DFT results

Crystal & Space group & Case & Method & Remark & Result & experiment \\
\hline
Si$_3$CSn$_2$ & Imm2, No. 44 & -0.75% isotropic strain within the (100) plane & SCAN & - & density of states within about 0.2 eV of the Fermi level 0.107 states/eV per atom & - \\
TaSc2Ru3 & P4/mmm & - & r2SCAN & - & density of states within about 0.2 eV of the Fermi level 0.280 states/eV per atom & - \\
C15 Co$_2$Zr & - & uniaxially strained by -0.8% along [001] & PBEsol+DMFT & - & calculated band gap 0.00 eV & - \\
NbTiSi & P4/nmm, No. 129 & - & MVS & - & density of states within about 0.2 eV of the Fermi level 0.511 states/eV per atom & - \\
Zn$_4$CdMgSe$_4$STe & P1, No. 1 & - & B1WC & - & calculated band gap 2.39 eV & - \\
Cu2CdSiO4 & C2/m & - & HSE06 & without LO-TO splitting & highest zone-center phonon 780 cm-1 & - \\
Ga$_2$PN & P4/mmm, No. 123 & +2.4% (001) biaxial strain, out-of-plane dimension fixed & PET-OMAD-S (machine-learned potential) & - & energy relative to the unstrained cell 13.45 meV/atom; mean in-plane stress, positive in tension 6.328 GPa & - \\
Bi$_4$Cu$_2$Mg$_2$Ba$_3$ & P$\bar{3}$m1, No. 164 & - & WC & without LO-TO splitting & highest zone-center phonon 236 cm-1 & - \\
Ag$_2$Au$_3$Sr & P6/mmm, No. 191 & - & LDA (VWN) & - & density of states within about 0.2 eV of the Fermi level 0.406 states/eV per atom & - \\
rhombohedral SrCaZrPbO₆ & R3 & +0.8% uniaxial strain along [1-100] & PBEsol & - & static dielectric constant 22.3 & - \\
MoVP$_2$ & Imm2, No. 44 & - & TM & - & volume 13.6 Å³/atom & - \\
ScPtCuIn & F-43m & - & r2SCAN & - & lowest optical phonon at the zone centre (negative if imaginary) 79.37 cm⁻¹ & - \\
ordered Zn$_{0.25}$Hg$_{0.75}$Te & Amm2, No. 38 & - & BEEF-vdW & - & volume 36.2 Å³/atom & - \\
SnPbGe4S2Te4 & Cm & - & DD-PBE0 & - & calculated band gap 0.69 eV & - \\
Ta$_2$Se & P4/nmm, No. 129 & uniaxially strained by +2.4% along [100] & rVV10 & - & volume 19.9 Å³/atom & unstrained Ta2Se (P4/nmm): volume 18.67 Å³/atom (diffraction) \\
MoSi$_2$C$_3$ & Imm2, No. 44 & - & HSE06 & - & volume 11.1 Å³/atom & - \\
LuNaTe$_2$ & P$\bar{3}$m1, No. 164 & - & PBEsol & - & electron effective mass 0.56 m_e & - \\
Cs2H2FCl3 & Fmm2 & +2.4% uniaxial strain along [100] & HSE06 & - & calculated smallest direct gap 6.059 eV & - \\
ZnCu$_2$Hf & P4/mmm, No. 123 & fixed HfIr$_2$Zn cell & HSEsol+SOC & - & density of states within about 0.2 eV of the Fermi level 0.638 states/eV per atom & - \\
BiTlLi$_2$O$_4$ & I$\bar{4}$2m, No. 121 & - & GAM & doubtful: it relaxed to a cell whose proportions differ from the given one's by over 8% & formation energy -1.12 eV/atom & - \\
Al$_2$In$_2$SbAs$_3$ & P$\bar{4}$m2, No. 115 & uniaxially strained by -0.75% along [001] & r2SCAN+SOC & - & energy relative to the unstrained cell 0.273 meV/atom; uniaxial stress, positive in tension -0.425 GPa & - \\
ZnCdSSe & Cm & +0.5% biaxial strain in the (001) plane & PBEsol & - & volume 23.6 Å³/atom & - \\
CaBaSb & P4/nmm, No. 129 & - & PBEsol & - & lowest optical phonon at the zone centre (negative if imaginary) 44.57 cm⁻¹ & - \\
Cd3Hg2Se5 & I-4m2 & - & r2SCAN & - & calculated band gap 0.27 eV & - \\
Ti2AuAgAl2 & P-6m2 & - & r2SCAN & - & formation energy -0.35 eV/atom & - \\
Zn$_2$RbBO$_3$Cl$_2$ & R32, No. 155 & at 6 GPa & HSE06 & - & calculated band gap 5.64 eV & Zn2RbBO3Cl2 (R32) at ambient pressure: optical gap 6.25 eV (UV absorption edge) \\
InCuCa$_2$S$_4$ & I$\bar{4}$2m, No. 121 & - & PBEsol & - & elastic constant C33 74.12 GPa; elastic constant C44 2.08 GPa; Poisson's ratio (Hill average) 0.448 & - \\
CrAu$_2$O$_2$ & P$\bar{3}$m1, No. 164 & -0.5% isotropic strain within the (0001) plane & HSE06 & doubtful & density of states within about 0.2 eV of the Fermi level 0.240 states/eV per atom & - \\
A15 RhNb$_3$ & - & - & HSE06 & - & calculated band gap 0.00 eV & band gap 0 eV (A15, a metal, no gap) \\
AlIr$_2$ZrY & I$\bar{4}$m2, No. 119 & uniaxially strained by +1.2% along [001] & PBEsol & - & volume 19.5 Å³/atom & - \\
In4Te3 & R-3m & on the lattice of Bi4Te3 & LDA & - & density of states within about 0.2 eV of the Fermi level 0.480 states/eV per atom & - \\
Ga4PAs2Sb & R3m & - & PBEsol & - & density 5.149 g/cm³; mean distance to the nearest neighbour 2.440 Å; lattice constant a 4.047 Å; lattice constant c 39.67 Å; mean distance from the Ga site to its 4 nearest neighbours 2.481 Å & - \\